Simulation summary

[PBEsol] NbRu₂Al₃ [P4/mmm]: atomic volume = 14.3 Å^3/atom
[MACE-MPA-0 (machine-learned potential)] Ta₂TiSiC₄ [P3m1], ordering with P3m1 symmetry, 20% of pairs unlike: atomic volume = 13.0 Å^3/atom
[SG4] Ag2MgGeSe3Te [Cm]: atomic volume = 26.5 Å^3/atom
[r2SCAN] Hf₃Mo₂C₃N₂ [I4/mmm]: atomic volume = 11.4 Å^3/atom
[OFR2] PdAuSb2 [P-3m1], at 2 GPa: atomic volume = 21.4 Å^3/atom
[rev-vdW-DF2] CoNiCl₆ [P3̄1m]: atomic volume = 21.2 Å^3/atom
[PBEsol] tetragonal NaTaO3 [P4/mbm]: atomic volume = 11.9 Å^3/atom [lab value: NaTaO3 (Pnma): volume 11.74 Å³/atom (diffraction)]
[AM05] Cd₂SnSSe₂ [P3̄m1]: atomic volume = 22.9 Å^3/atom
[MACE-MPA-0 (machine-learned potential)] rhombohedral Lu₆UO₁₂: atomic volume = 13.4 Å^3/atom
[PET-OMat-S (machine-learned potential)] Cs₂KTbCl₆ [P4/mmm], ordering with P4/mmm symmetry, 67% of pairs unlike: atomic volume = 36.8 Å^3/atom
[MACE-MPA-0 (machine-learned potential)] BaZnGe₂O₆ [R3̄]: atomic volume = 14.7 Å^3/atom
[PET-OMat-S (machine-learned potential)] MgZn₅S₄Se₂ [P3m1], at 3 GPa: atomic volume = 20.8 Å^3/atom